Simulation summary

According to r²SCAN, BaAu2Al2 (P4/nmm) (external pressure of 2 GPa) has a volume of 22.1 Å³/atom. At the PET-OMat-S (machine-learned potential) level, InNiF3 (Pm-3m) shows a volume of 14.2 Å³/atom. According to r²SCAN, HfIrSi (Pnma) has a volume of 15.7 Å³/atom. According to MACE-MPA-0 (machine-learned potential), Ir3CuAl6 (P3m1) has a volume of 15.7 Å³/atom. At the r²SCAN level, antiperovskite Yb3AlC (remark: doubtful: two programs disagree under PBEsol) shows a volume of 24.4 Å³/atom. When unstrained KInS2 (C2/c) is measured, the volume is 27.91 Å³/atom (diffraction). According to GGA-PBEsol, KInS2 (Pna2_1) ((100) plane strained biaxially by +1%) has a volume of 28.2 Å³/atom. At the GGA-PBEsol level, K2MgCl2I2 (I4/mmm) shows a volume of 31.1 Å³/atom. At the PET-OMAD-S (machine-learned potential) level, SrSe2 (C2/c) shows a volume of 27.9 Å³/atom. At the CHGNet 0.3.0+D3(BJ) (machine-learned potential) level, GePBr (P6_3mc) (remark: doubtful: it relaxed to a cell whose proportions differ from the given one's by over 8%) shows a volume of 23.0 Å³/atom. According to rVV10, C6N6O3 (P2_1) ((001) plane strained biaxially by +0.75%) has a volume of 12.8 Å³/atom. At the MACE-MPA-0 (machine-learned potential) level, CeRuAsO (P4/nmm) shows a volume of 16.8 Å³/atom. According to LDA, Cd3S2Se (P6_3mc) (external pressure of 2 GPa) has a volume of 24.4 Å³/atom. At the rVV10 level, MnTaMoIr (P4_2/mmc) shows a volume of 15.6 Å³/atom. At the vdW-DF3-opt1 level, Li2TeCl6 (P-31c) shows a volume of 22.6 Å³/atom. In the lab, WB (I41/amd) shows a volume of 10.27 Å³/atom (diffraction). According to optPBE-vdW, α-WB (I41/amd) has a volume of 10.6 Å³/atom. Experiment gives As2O3 (P21/c) a volume of 16.25 Å³/atom (100 K, diffraction). According to PET-MAD-S 1.6+D3(BJ) (machine-learned potential), As2O3 (P21/m) has a volume of 16.0 Å³/atom. According to r²SCAN, CrRh2Ni9 (P4/mmm) has a volume of 11.4 Å³/atom. As measured, SrCrF4 (I4/mcm) has a volume of 14.64 Å³/atom (diffraction). According to GGA-PBEsol, SrCrF4 (I4/mcm) (spins ferromagnetic) has a volume of 14.5 Å³/atom. At the GGA-PBEsol level, ordered Sn2.5Ge0.5C2 (Cm) shows a volume of 17.6 Å³/atom. At the GGA-PBEsol level, Ba2HgMoO6 (Fm-3m) shows a volume of 14.9 Å³/atom. At the r²SCAN level, CuGaSi2O6 (R3) ((0001) plane strained biaxially by +1%) shows a volume of 9.0 Å³/atom. According to MACE-MPA-0 (machine-learned potential), WMoP2Sb2 (Cm) ((001) plane strained biaxially by -1.2%) has a volume of 17.6 Å³/atom. According to GGA-PBEsol, NiAgPd2Au2 (P3m1) has a volume of 15.1 Å³/atom. According to EAM (force field), Pt8Ni (I4/mmm) has a volume of 14.5 Å³/atom.